Zr2TaNbSi4 in P2/m, under biaxial strain of +2% in the (100) plane by DFT (r2SCAN) -> a 6.306 Å, b-axis lattice constant 3.784 Å, unit-cell edge length c 6.587 Å, ρ 6.404 g/cm^3, mean NN distance 2.617 Å, shortest Si nearest-neighbour distance 2.590 Å
trigonal Te by PBE+D3(BJ) -> a 4.301 Å, unit-cell edge length c 5.950 Å, ρ 6.670 g/cm^3, mean NN distance 2.908 Å, shortest Te nearest-neighbour distance 2.908 Å, longest Te–neighbour distance in the first coordination sphere 2.908 Å; vs lab value: a = 4.45, c = 5.93 Å (α), density 6.2 g/cm³ (trigonal, 298 K)
VNb3S4Se4 in P-3m1, under biaxial strain of -1% in the (0001) plane by PBE+D3(BJ) -> a 3.309 Å, unit-cell edge length c 23.68 Å, ρ 5.721 g/cm^3, mean NN distance 2.485 Å, shortest Se nearest-neighbour distance 2.474 Å, longest Se–neighbour distance in the first coordination sphere 2.587 Å
In2Sn2O7 in C2/m, at a pressure of 6 GPa by DFT-PBEsol -> a 6.731 Å, b-axis lattice constant 8.653 Å, unit-cell edge length c 5.277 Å, ρ 6.310 g/cm^3, mean NN distance 1.976 Å, mean bond length between the Sn site and its 4 nearest neighbours 1.956 Å
NbSi4C5 in Imm2, at a pressure of 4 GPa by DFT-PBEsol -> a 3.087 Å, b-axis lattice constant 15.91 Å, unit-cell edge length c 4.406 Å, ρ 4.072 g/cm^3, mean NN distance 1.889 Å, mean bond length between the Nb site and its 4 nearest neighbours 2.089 Å
Ba2ScNbO6 in P4/mmm, under biaxial strain of -3% in the (001) plane by DFT-PBEsol -> a 3.970 Å, unit-cell edge length c 8.429 Å, ρ 6.355 g/cm^3, mean NN distance 2.137 Å, shortest Ba nearest-neighbour distance 2.774 Å, longest Ba–neighbour distance in the first coordination sphere 3.021 Å
Co3NiSi8 in I4/mmm, under uniaxial strain of -0.75% in the [110] direction by DFT-PBE -> a 5.347 Å, unit-cell edge length c 10.80 Å, ρ 4.948 g/cm^3, mean NN distance 2.317 Å, shortest Co nearest-neighbour distance 2.314 Å, longest Co–neighbour distance in the first coordination sphere 2.320 Å
GaAl5As6 in Pmm2, under biaxial strain of +1.5% in the (001) plane by DFT-PBE -> a 4.118 Å, b-axis lattice constant 12.36 Å, unit-cell edge length c 5.647 Å, ρ 3.780 g/cm^3, mean NN distance 2.495 Å, shortest As nearest-neighbour distance 2.493 Å
PtBrCl in Cc, under biaxial strain of +1.5% in the (010) plane by rev-vdW-DF2 -> a 12.35 Å, b-axis lattice constant 3.718 Å, unit-cell edge length c 6.932 Å, ρ 6.687 g/cm^3, mean NN distance 2.378 Å, shortest Br nearest-neighbour distance 2.440 Å
TaFe2 in P63/mmc by DFT-PBE -> a 4.785 Å, unit-cell edge length c 7.849 Å, ρ 12.49 g/cm^3, mean NN distance 2.521 Å; vs lab value: a = 4.8, c = 7.84 Å (MgZn2 type (C14))
TaNbMo2Ni12 in Pmm2, under biaxial strain of -0.75% in the (001) plane by DFT (LDA) -> a 4.925 Å, b-axis lattice constant 8.251 Å, unit-cell edge length c 4.437 Å, ρ 10.78 g/cm^3, mean NN distance 2.440 Å, shortest Ta nearest-neighbour distance 2.463 Å
Ta2Nb3CN4 in Cm by DFT-PBEsol -> a 7.652 Å, b-axis lattice constant 2.949 Å, unit-cell edge length c 9.976 Å, ρ 10.96 g/cm^3, mean NN distance 2.201 Å, conventional unit cell angle β 107.4 deg
MoReS2Se2 in R3m by PBE+D3(BJ) -> a 3.187 Å, unit-cell edge length c 37.42 Å, ρ 7.631 g/cm^3, mean NN distance 2.439 Å
Sr6SiGeO2 in Pmma, under biaxial strain of +0.8% in the (001) plane by DFT-PBE -> a 10.26 Å, b-axis lattice constant 7.222 Å, unit-cell edge length c 7.173 Å, ρ 4.116 g/cm^3, mean NN distance 2.697 Å, shortest Ge nearest-neighbour distance 3.168 Å
In2BSb3 in Imm2, under uniaxial strain of +1.2% in the [001] direction by DFT (r2SCAN) -> a 4.246 Å, b-axis lattice constant 12.89 Å, unit-cell edge length c 6.317 Å, ρ 5.819 g/cm^3, mean NN distance 2.489 Å, shortest B nearest-neighbour distance 2.291 Å
Tl4Fe3CoO8 in P2 by PBE+U -> a 5.445 Å, b-axis lattice constant 6.326 Å, unit-cell edge length c 6.683 Å, conventional unit cell angle β 105.9 deg
chalcopyrite CuGaTe2 by DFT-PBEsol -> a 5.984 Å, unit-cell edge length c 11.96 Å, ρ 6.027 g/cm^3, mean NN distance 2.566 Å, minimum nearest-neighbour distance for Cu 2.541 Å; vs lab value: a = 6.013, c = 11.93 Å (chalcopyrite, 298 K), density 5.99 g/cm³ (chalcopyrite)
HfZrSe2Te2 in P-3m1, under biaxial strain of +1.5% in the (0001) plane by r²SCAN+D3(BJ) -> a 3.922 Å, unit-cell edge length c 12.87 Å, ρ 6.616 g/cm^3, mean NN distance 2.795 Å, shortest Te nearest-neighbour distance 2.869 Å, longest Te–neighbour distance in the first coordination sphere 2.869 Å
WP2 in Cmc21, +0.5% biaxial strain in the (100) plane by DFT-PBE -> a 3.179 Å, b-axis lattice constant 11.27 Å, unit-cell edge length c 5.028 Å, ρ 9.066 g/cm^3, mean NN distance 2.283 Å, shortest P nearest-neighbour distance 2.176 Å; vs lab value: WP2 (Cmc21): a = 3.165, b = 11.16, c = 4.973 Å (diffraction, on the paper's own axes); unstrained WP2 (MoP2 type, Cmc21): density 9.17 g/cm³
tetragonal WSi2 by DFT-PBE -> a 3.229 Å, unit-cell edge length c 7.869 Å, ρ 9.714 g/cm^3, mean NN distance 2.613 Å, shortest Si nearest-neighbour distance 2.606 Å, longest Si–neighbour distance in the first coordination sphere 2.642 Å; vs lab value: a = 3.214, c = 7.831 Å (tetragonal MoSi2-type, powder X-ray diffraction), density 9.87 g/cm³ (tetragonal, theoretical density)
Ba2ZnMoO6 in Fm-3m, at a pressure of 4.5 GPa by DFT-PBE -> a 8.100 Å, ρ 6.648 g/cm^3, mean NN distance 2.135 Å, mean bond length between the Zn site and its 6 nearest neighbours 2.122 Å; vs lab value: Ba2ZnMoO6 (Fm-3m) at ambient pressure: a = 8.103 Å
GeSi3 in C2/m by DFT-PBE -> a 14.54 Å, b-axis lattice constant 3.895 Å, unit-cell edge length c 6.750 Å, ρ 3.078 g/cm^3, mean NN distance 2.380 Å, conventional unit cell angle β 117.7 deg
Ge2SnMgO4 in P4mm, at 6 GPa by rVV10 -> a 3.770 Å, unit-cell edge length c 7.891 Å, ρ 5.215 g/cm^3, mean NN distance 2.067 Å, shortest Ge nearest-neighbour distance 2.100 Å, longest Ge–neighbour distance in the first coordination sphere 2.110 Å
ZnV2O6 in C2/m, under biaxial strain of +2.4% in the (100) plane by DFT-PBE (remark: doubtful: this method may have relaxed the cell to another structure than the given one) -> a 9.701 Å, b-axis lattice constant 3.655 Å, unit-cell edge length c 7.135 Å, ρ 3.502 g/cm^3, mean NN distance 1.756 Å, shortest V nearest-neighbour distance 1.663 Å; vs lab value: unstrained ZnV2O6 (C2): density 4350 kg/m³
MgMn2V2O8 in Amm2 by PBE+U -> a 6.503 Å, b-axis lattice constant 5.838 Å, unit-cell edge length c 8.910 Å
CuGaO2 in R3m, at a pressure of 3 GPa by DFT-PBE -> a 3.271 Å, unit-cell edge length c 15.78 Å, ρ 5.632 g/cm^3, mean NN distance 1.914 Å, shortest Ga nearest-neighbour distance 1.855 Å, longest Ga–neighbour distance in the first coordination sphere 1.974 Å; vs lab value: CuGaO2 (R-3m) at ambient pressure: density 6.034 g/cm³ (X-ray)
Ge2SbGaTe5 in P3m1, +1.2% biaxial strain in the (0001) plane by rev-vdW-DF2 -> a 4.245 Å, unit-cell edge length c 16.53 Å, ρ 6.272 g/cm^3, mean NN distance 2.941 Å, shortest Sb nearest-neighbour distance 3.012 Å, longest Sb–neighbour distance in the first coordination sphere 3.199 Å
PdPt2Co3O6 in C2/m by DFT-PBEsol -> a 4.866 Å, b-axis lattice constant 8.428 Å, unit-cell edge length c 6.119 Å, ρ 10.56 g/cm^3, mean NN distance 1.910 Å, conventional unit cell angle β 105.4 deg
TiVW2N2 in C2221, -1% biaxial strain in the (001) plane by DFT (r2SCAN) -> a 5.905 Å, b-axis lattice constant 7.695 Å, unit-cell edge length c 6.006 Å, ρ 12.04 g/cm^3, mean NN distance 2.063 Å, shortest W nearest-neighbour distance 2.077 Å
NaLiO in F-43m by DFT-PBE -> a 5.221 Å, ρ 2.143 g/cm^3, mean NN distance 2.261 Å, minimum nearest-neighbour distance for Li 2.261 Å
Fe3CoB4 in Pm, -1.2% uniaxial strain along [010] by DFT-PBEsol -> a 3.944 Å, b-axis lattice constant 2.928 Å, unit-cell edge length c 5.310 Å, ρ 7.304 g/cm^3, mean NN distance 1.945 Å, shortest B nearest-neighbour distance 1.787 Å
Al2PAs in P3m1 by DFT-PBEsol -> a 3.934 Å, unit-cell edge length c 6.462 Å, ρ 3.065 g/cm^3, mean NN distance 2.395 Å, shortest As nearest-neighbour distance 2.432 Å, longest As–neighbour distance in the first coordination sphere 2.463 Å